Computed values

Q: What does DFT-r2SCAN give for hexagonal VNbN2 (P-6m2)?
A: The energy of formation is -1.3 eV/atom.

Task: estimate the GW (G0W0 from PBE) result for trigonal AlBNP (P3m1) ((0001) in-plane biaxial strain of +0.8%).
Answer: calculated smallest direct gap 2.357 eV

Q: What does SCAN give for Cu3Au-type TaIr3?
A: The volume is 14 Å³/atom.
In the lab, it shows a volume of 14.67 Å³/atom (diffraction).

Task: estimate the PET-OMAD-S (machine-learned potential) result for sphalerite (zinc sulfide) (remark: without LO-TO splitting).
Answer: top optical phonon 278 cm-1
When it is measured, the highest zone-centre phonon is 277.5 cm⁻¹ (16 K, Raman scattering).

Q: What does DFT-PBEsol give for tetragonal InAl2N3 (I-4m2) ((001) in-plane biaxial strain of -3%) (remark: without LO-TO splitting)?
A: The top optical phonon is 760 cm-1.

Task: estimate the SevenNet-l3i5 (machine-learned potential) result for Cu (Fm-3m) (+1.5% biaxial strain in the (001) plane).
Answer: volume 12 Å³/atom
Experiment gives unstrained Cu (Fm-3m) a volume of 11.50 Å³/atom (diffraction).

Q: What does DFT (LDA) give for hexagonal WNbAlC (P-6m2)?
A: The volume is 14 Å³/atom.

Task: estimate the DFT-PBEsol result for zincblende gallium antimonide.
Answer: lattice constant a 6.113 Å, density 5.568 g/cm³, mean distance to the nearest neighbour 2.647 Å and mean distance from Sb to its 4 nearest neighbours 2.647 Å
Experimentally, it has a = 6.095 Å (zincblende) and a density of 5.6137 g/cm³ (single crystal, 298 K).